DFT results

Calculations on cubic Cd3GaPt2 (Pn-3m) with PBEsol (remark: doubtful: the cell and its end members may not have kept one structure) yield an excess enthalpy over a mechanical mixture of Fm-3m PtCd2 and Fm-3m PtGa2 of 40.35 meV per atom.

With SevenNet-l3i5 (machine-learned potential), we obtain for monoclinic ordered SnS1.25Te0.5Se0.25 (Cm) a GH of 13.01 GPa, a Hill Young's modulus EH of 33.83 GPa, an ω_max(Γ) of the simulation cell of 276.2 cm-1 and an excess enthalpy over a mechanical mixture of Cm Sn4S5Se3 and Cm Sn4S5Te3 of 5.759 meV per atom.

Calculations on MnP-type PdSi with PET-MAD-S 1.6 (machine-learned potential) yield a formation energy from the elements of -0.51 eV/atom. Measurements on it find a formation enthalpy of -0.299 eV/atom (298 K).

Calculations on monoclinic ordered BiSeI0.75Br0.25 (Pm) with PBEsol yield a conduction-band effective mass of 0.27 m_0.

With vdW-DF-cx, we obtain for the (010) surface of CoNiCuAl3 (Amm2) (6.1 Å film) a density of states N(E) averaged over approximately EF ± 0.2 eV of 0.478 states/eV per atom.

Calculations on the (001) surface of WMo (Imma) (4.4 Å film) with PBE yield a density of states N(E) averaged over approximately EF ± 0.2 eV of 0.833 states/eV per atom.

Calculations on tetragonal FePb4Pd (I422) with SevenNet-0 (machine-learned potential) yield a formation energy from the elements of 0.07 eV/atom.

With PET-OMat-S+D3(BJ) (machine-learned potential), we obtain for the hexagonal As2Ga3P(10-10) surface (P63mc) (thickness t = 3.4 Å) a surface energy σ of 0.64 J m⁻².

Calculations on orthorhombic Hf3MoN4 (Pmn21) with LDA yield a density of states N(E) averaged over approximately EF ± 0.4 eV of 0.385 states/eV per atom.

With PBE+rVV10L, we obtain for a N_O center (site 5 of 6) in tetragonal ordered W0.75Mo0.25O3 (P4mm) (8.33% N substitution) a total spin moment ms of the cell of 0.942 μ_B and a largest atomic spin magnetic moment of 0.291 μ_B.

Calculations on cubic LaFeO3 (Pm-3m) with PBE yield a density of states N(E) averaged over approximately EF ± 0.4 eV of 0.498 states/eV per atom, a spin polarisation of the electronic states near the Fermi level of -59.07 % and a largest atomic spin magnetic moment of 2.701 μ_B. Experiment gives LaFeO3 (Pnma) an ordered moment of 4.4 μB (for Fe, 110 K, neutron powder diffraction).

Calculations on the orthorhombic PtSi(100) surface (thickness t = 14.0 Å) with PBE (remark: doubtful: it includes the strain energy of another functional's geometry) yield a surface energy σ of 1.41 J m⁻².

Calculations on the orthorhombic Cu3Zn(110) surface (Pmmm) (thickness t = 6.3 Å) with PBE yield a workfunction of 4.65 eV.

Calculations on a Ti_Hf center (site 2 of 2) in monoclinic ordered Hf0.6Zr0.4N (C2/m) (site fraction 1/9) with r2SCAN yield a density of states N(E) averaged over approximately EF ± 0.4 eV of 0.320 states/eV per atom.

With PBEsol, we obtain for a Hf_Sc center in monoclinic ordered Sc0.25In0.75N (Pm) (site fraction 1/4) a calculated maximum bandgap in the neighbourhood of the Fermi energy of 0.620 eV and a calculated energy of the lowest unoccupied state relative to the highest occupied state of 0.000 eV.

Calculations on monoclinic BrClH4Li2O2 (P21/m) with SevenNet-0 (machine-learned potential) yield a polycrystalline shear wave velocity of 2.330 km/s and an elastic Debye temperature θD of 334.9 K.

With PBE, we obtain for monoclinic IrO10RuW2 (Cm) a V/N of 13.3 Å³/atom.

With MACE-MPA-0+D3(BJ) (machine-learned potential), we obtain for Ba4SeS7 (P1) a V/N of 29.8 Å³/atom.

With PBEsol, we obtain for orthorhombic Ge2N2O (Cmc21) a hole effective mass (harmonic mean over directions) of 1.460 m_0.

Calculations on a 2D sheet of SSeW with HSE06 (remark: doubtful) yield a conduction band minimum below the vacuum level of 3.07 eV.

With optB86b-vdW, we obtain for the trigonal As2CoNi(11-20) surface (P-3m1) (thickness t = 7.2 Å) a density of states N(E) averaged over approximately EF ± 0.2 eV of 0.622 states/eV per atom.

With PBE, we obtain for the rhombohedral CNTi2(11-20) surface (R-3m) (thickness t = 4.5 Å) an average distance from each atom to its closest neighbor of 2.088 Å, a height difference between the highest and lowest nuclei in the film of 3.160 Å and a separation of the closest pair of atoms of 2.046 Å.

With PBEsol, we obtain for the orthorhombic ordered PtGe0.5Si0.5(100) surface (Pmn21) (thickness t = 5.4 Å) a workfunction of 4.85 eV.

With PET-OMAD-S (machine-learned potential), we obtain for the tetragonal SSiZr(100) surface (P4/nmm) (thickness t = 10.5 Å) a surface energy σ of 1.73 J m⁻².